Simulation summary

Te2Br (space group Pnma) was studied in r2SCAN+rVV10 shifted to the HSE06 gap, where its RI (long-wavelength limit) equals 3.65, its high-frequency relative permittivity equals 13.3, its refractive index at a wavelength of 589 nm equals 4.73, its birefringence in the long-wavelength limit equals 1.118, its birefringence Δn at 589 nm equals 0.530 and its photon energy at which the direct absorption coefficient reaches 1 μm⁻¹ equals 0.94 eV.
CuPt₄Ba₂Sb₃ (space group P-4m2, No. 115) was studied in r²SCAN, where its ε′(633 nm) equals 2.0 and its ε_2 at 633 nm equals 14.
Within r²SCAN, Zn₄Cu₄Hf (space group I4/mmm, No. 139) is found to have a mean Hf Bader volume of 13.4 Å³, a mean Cu Bader volume of 13.9 Å³ and a mean Zn Bader volume of 13.6 Å³.
Within r2SCAN with spin–orbit coupling, Tl3ZnBr5 (space group I4/mcm) is found to have a bandgap (r2SCAN, SOC included) of 2.93 eV.
CaPtP₂O₈ (space group P-3, No. 147) was studied in HSE, where its calculated lowest direct bandgap equals 4.45 eV, its calculated band-gap energy (incl. SOC) equals 4.31 eV and its calculated minimum vertical band gap in the presence of SOC equals 4.41 eV.
Within r²SCAN, 121Sb Mössbauer spectroscopy of Pt₃Pr₃Sb₄ (space group I-43d, No. 220) is found to have a Sb Mössbauer isomer shift with respect to InSb of 0.49 mm/s, a quadrupolar coupling constant at the Sb nucleus of 5.82 mm/s, an electric field gradient V_zz at Sb of -13.3 ×10²¹ V/m² and a Sb-site field-gradient asymmetry parameter of 0.00.
Within r²SCAN, RhNiFeMo (space group I-4m2, No. 119) is found to have an electric field gradient V_zz at Mo of 2.41 ×10²¹ V/m², a Mo-site field-gradient asymmetry parameter of 0.00, an absolute value of the nuclear quadrupole coupling constant of molybdenum of 1.28 MHz, a highest nuclear quadrupole resonance frequency of molybdenum of 0.385 MHz, an electric field gradient V_zz at Fe of 2.47 ×10²¹ V/m² and a Fe-site field-gradient asymmetry parameter of 0.00.
As measured, Ir3V (Pm-3m) has a volume of 13.83 Å³/atom (diffraction). Within r²SCAN, Cu3Au-type Ir₃V is found to have an average volume per atom of 13.8 Å3/atom.